Simulation summary

MACE-MPA-0+D3(BJ) (machine-learned potential) run on iron dioxide (FeO2) in P4_2nm finished: volume per atom = 10 Å³ per atom; vs lab value: FeO2 (P1): volume 14.21 Å³/atom (diffraction)
LDA run on AgCuGa2O4 in P-6m2, -3.6% biaxial strain in the (0001) plane (remark: without LO-TO splitting) finished: top zone-centre optical mode = 778 cm^-1
LDA run on CuAgAl2Te4 in I-4 finished: volume per atom = 27 Å³ per atom
r²SCAN run on Zr3NbO8 in P-43m finished: density of states within about 0.4 eV of the Fermi energy = 0.452 states/eV per atom
LAK run on TiRuRh2 in P4/mmm, at the lattice parameters of TiRuNi2 finished: density of states within about 0.2 eV of the Fermi energy = 0.958 states/eV per atom, average vF = 4.255 10⁵ m/s
LDA run on CsNa2SbO4 in I-42m finished: static εr = 7
HSE06 run on NbMoCN in R3m (remark: without LO-TO splitting) finished: top zone-centre optical mode = 728 cm^-1
BEEF-vdW run on Ni3PtN in Pm-3m finished: calculated bandgap energy = 0.0 eV
PBEsol run on Al2BP3 in P3m1, -1.5% (0001) biaxial strain finished: total energy per atom referenced to zero strain = 4.948 meV per atom, average of the two in-plane principal stresses (tension taken as positive) = -3.084 GPa
BEEF-vdW run on Rb3K3OSe2 in Fmm2 finished: volume per atom = 34 Å³ per atom
r²SCAN run on TiRh4Zn2Mg in P4/mmm finished: calculated bandgap energy = 0.0 eV
r2SCAN+D4 run on CuAgGa2Br8 in C2 finished: average high-frequency dielectric constant = 3.565, static refractive index n(0) averaged over directions = 1.888